Calculated properties

Formula; Symmetry; System; Theory; Remark; Result; measured
Al2B2N3Sb; P3m1; -; RPBE; -; DOS within ~0.2 eV of EF 0.197 states/eV per atom; -
TiHfCN; P4/mmm; +0.5% biaxial strain in the (001) plane; DFT-PBE; -; "DOS within ~0.2 eV of EF 0.294 states/eV per atom; average band velocity magnitude at EF 6.676 10⁵ m/s; E_strained − E_unstrained 1.038 meV atom⁻¹; average in-plane stress (tensile positive) 3.121 GPa"; -
SnSi3Ge4; R3m; -1.2% biaxial strain in the (10-10) plane; DFT-PBEsol; -; "DOS within ~0.2 eV of EF 0.048 states/eV per atom; E_strained − E_unstrained 3.200 meV atom⁻¹; average in-plane stress (tensile positive) -1.843 GPa"; -
CoAgCu; Imm2; under 1.5 GPa; DFT (LDA); doubtful: the average over energy may be far from the value at the Fermi level itself, and can even change the other way; DOS within ~0.2 eV of EF 1.381 states/eV per atom; -
SnMoS4; P3m1; under 2 GPa; rev-vdW-DF2; -; DOS within ~0.2 eV of EF 0.214 states/eV per atom; -
VNbO4; Cmmm; -; DFT (LDA); -; "DOS within ~0.2 eV of EF 0.589 states/eV per atom; spin polarisation in the vicinity of the Fermi level 75.39 %; maximum atom-resolved spin moment 1.334 μ_B"; -
PtAu; Pm-3m; -; DFT (LDA); -; "DOS within ~0.2 eV of EF 0.691 states/eV per atom; average band velocity magnitude at EF 4.974 10⁵ m/s; G_VRH 35.94 GPa; Young's modulus E in the Hill approximation 102.8 GPa; E − E(CuPt-type) 95.77 meV atom⁻¹"; -
SiSeBr2; C2/m; -; DFT (LDA); -; DOS within ~0.2 eV of EF 0.278 states/eV per atom; -
TiTaSi2; Pmmm; at the lattice parameters of TiVSi2; WC; -; "DOS within ~0.2 eV of EF 0.509 states/eV per atom; average band velocity magnitude at EF 5.330 10⁵ m/s"; -
R8 germanium; -; -; SCAN; -; DOS within ~0.2 eV of EF 0.117 states/eV per atom; -
ordered Ta0.5Nb0.5Al3; Cmmm; -0.75% (010) biaxial strain; DFT-PBE; -; DOS within ~0.2 eV of EF 0.135 states/eV per atom; -
IrIn; Pm-3m; -; WC; -; "DOS within ~0.2 eV of EF 0.620 states/eV per atom; average band velocity magnitude at EF 3.113 10⁵ m/s"; -
CaPb2; P63/mmc; -2% biaxial strain in the (0001) plane; DFT-PBEsol; -; "DOS within ~0.2 eV of EF 0.483 states/eV per atom; E_strained − E_unstrained 8.854 meV atom⁻¹; average in-plane stress (tensile positive) -2.249 GPa"; -
Co; Fm-3m; -; DFT-r2SCAN; -; "DOS within ~0.2 eV of EF 0.659 states/eV per atom; average band velocity magnitude at EF 5.423 10⁵ m/s; spin polarisation in the vicinity of the Fermi level -60.55 %; G_VRH 106.7 GPa; Young's modulus E in the Hill approximation 274.0 GPa; single-crystal elastic constant C11 286.1 GPa"; "Young's modulus 199.7 GPa (β (fcc), 298 K), C11 225 GPa (298 K); Co (P63/mmc): shear modulus 77.47 GPa (averaged experimental value referred to 0 K)"
B2 NiGa; -; biaxially strained by -3% in the (110) plane, cell otherwise fixed; vdW-DF2; -; "DOS within ~0.2 eV of EF 0.508 states/eV per atom; average band velocity magnitude at EF 6.381 10⁵ m/s; E_strained − E_unstrained 20.17 meV atom⁻¹; average in-plane stress (tensile positive) -8.624 GPa"; -
LiAg3; I4/mmm; biaxially strained by +1.5% in the (001) plane, cell otherwise fixed; revPBE+D3(BJ); -; "DOS within ~0.2 eV of EF 0.294 states/eV per atom; average band velocity magnitude at EF 10.76 10⁵ m/s"; -
beta-palladium monohydride; -; +1.6% (001) biaxial strain; AM05; -; "DOS within ~0.2 eV of EF 0.242 states/eV per atom; average band velocity magnitude at EF 7.546 10⁵ m/s"; -
ordered HfSi1.5Ge2.5; I-4m2; -; rev-vdW-DF2; -; DOS within ~0.2 eV of EF 0.437 states/eV per atom; -
IrCu2; P-3m1; biaxially strained by -4.5% in the (0001) plane, cell otherwise fixed; DFT-PBEsol; -; "DOS within ~0.2 eV of EF 0.538 states/eV per atom; E_strained − E_unstrained 119.2 meV atom⁻¹"; -
CuBiO2; R-3m; at the lattice parameters of NaBiO2; DFT-PBEsol; doubtful; DOS within ~0.2 eV of EF 0.176 states/eV per atom; -
Hg3SSe2; P-3m1; -; DFT-PBEsol; doubtful; DOS within ~0.2 eV of EF 0.462 states/eV per atom; -
Pt2HgCoO4; P2/m; -; PBE+rVV10L; doubtful; DOS within ~0.2 eV of EF 0.599 states/eV per atom; -
hexagonal niobium diboride; -; -; DFT-r2SCAN; -; "DOS within ~0.2 eV of EF 0.338 states/eV per atom; average band velocity magnitude at EF 8.287 10⁵ m/s"; -
L10 NiFe; P4/mmm; uniaxially strained by -1.5% along [001]; LAK; -; "DOS within ~0.2 eV of EF 0.617 states/eV per atom; average band velocity magnitude at EF 4.917 10⁵ m/s; spin polarisation in the vicinity of the Fermi level -60.79 %; maximum atom-resolved spin moment 3.024 μ_B"; unstrained NiFe (alloy, Fm-3m): ordered moment 2.6 μB (for Fe, neutron diffuse scattering)